[PET-MAD-S 1.6 (machine-learned potential)] ordered Mg0.25Cd0.25Zn0.5 (I4/mmm, no. 139): volume = 17.5 Å³ per atom
[DFT (PBEsol)] IrAgNiCo (Pmm2, no. 25), -0.5% [010] uniaxial strain: volume = 13.1 Å³ per atom
[BEEF-vdW] Ga2O3 (R3m, no. 160): volume = 10.7 Å³ per atom [experiment: Ga2O3 (C2/m): volume = 10.44 Å³/atom (273 K, diffraction)]
[DFT (r2SCAN)] InTi2C MAX phase, under biaxial strain of +3.6% in the (10-10) plane: volume = 15.9 Å³ per atom
[HISS] Ga5RuSc (P4/mmm, no. 123): volume = 16.7 Å³ per atom
[EAM (force field)] Ag2CuZr (I-4m2, no. 119): volume = 17.3 Å³ per atom
[DFT (r2SCAN)] beta-WP2, under biaxial strain of +2% in the (001) plane: volume = 15.2 Å³ per atom [experiment: unstrained WP2 (Cmc21): volume = 14.64 Å³/atom (diffraction)]
[DFT (r2SCAN)] Zn4RbP2As (P4/mmm, no. 123): volume = 21.3 Å³ per atom
[SevenNet-0 (machine-learned potential)] W3V (Immm, no. 71): volume = 15.6 Å³ per atom
[PET-OMat-S (machine-learned potential)] Ga5FeSc (P4/mmm, no. 123): volume = 16.4 Å³ per atom
[hybrid DFT (HSE06)] TiCs2F4Cl2 (C2/m, no. 12): volume = 27.8 Å³ per atom
[DFT (PBEsol)] Y5Si (C2/m, no. 12): volume = 29.0 Å³ per atom
[DFT (r2SCAN)] Al2Be2Si2P5N (P1, no. 1), -1.2% [100] uniaxial strain: volume = 15.9 Å³ per atom
[DFT (r2SCAN)] AlYN2 (P3m1, no. 156), -1.5% [1-100] uniaxial strain: volume = 14.2 Å³ per atom
[DFT (r2SCAN)] HfMgP2 (R-3m, no. 166): volume = 18.7 Å³ per atom
[DFT (PBEsol)] Ag2CdGeS3Se (Cm): volume = 23.0 Å³ per atom
[rVV10] NOCl (P21/c, no. 14), 6 GPa: volume = 14.9 Å³ per atom
[HSEsol+SOC] ZrGe2 (Fddd): volume = 17.5 Å³ per atom [experiment: ZrGe2 (Cmcm): volume = 17.78 Å³/atom (diffraction)]
[DFT (PBEsol)] In2ZnO4 (Cmcm, no. 63): volume = 11.7 Å³ per atom
[SG4] Nb6MoW3 (Amm2): volume = 16.7 Å³ per atom
[DFT (PBEsol)] Cu3Au-type SnPt3: volume = 16.1 Å³ per atom [experiment: volume = 16.00 Å³/atom (diffraction)]
[hybrid DFT (HSE06)] CoMnLa2Si6 (Amm2, no. 38): volume = 16.8 Å³ per atom
[OFR2] Cu2BaGeSe4 (I222, no. 23), under biaxial strain of +1.5% in the (001) plane: volume = 25.4 Å³ per atom
[DFT (r2SCAN)] FeSi-type CoSi, -2.4% [110] uniaxial strain: volume = 10.4 Å³ per atom